compound & space group & case & theory & remark & highest optical phonon frequency at Γ [1/cm] & experimental value \\
\hline
H$_4$KMgRb & I4mm & at 10 GPa & PBEsol+D4 & without LO-TO splitting & 1579 & - \\
chalcopyrite CuGaSe$_2$ & - & +2.25% isotropic strain within the (110) plane & DFT-LDA & without LO-TO splitting & 242 & unstrained CuGaSe2 (I-42d): highest zone-centre phonon 257 cm⁻¹ (polarised infrared reflectivity) \\